DFT results

At the HSE level, Sr3Ta2O7 (I4/mmm) shows a computed band gap of 0.00 eV.
At the r²SCAN level, BaSrYWO₆ (#2) shows a largest atomic moment of 0.46 μB, a magnetisation of 0.08 T and a lead of parallel spins over the best other order of 6 meV per magnetic atom.
At the r²SCAN level, K2NiF4-type Ca₂GeO₄ (#139) shows a volume of 11.6 Å³/atom. In experiments on Ca2GeO4 (Pnma), the volume is 14.46 Å³/atom (295 K, diffraction).
According to r²SCAN, Zr₂SnC MAX phase has a shear modulus of 87 GPa and a Young's modulus of 215 GPa. In experiments on Zr2SnC (P63/mmc), the Young's modulus is 178 GPa (211 MAX phase).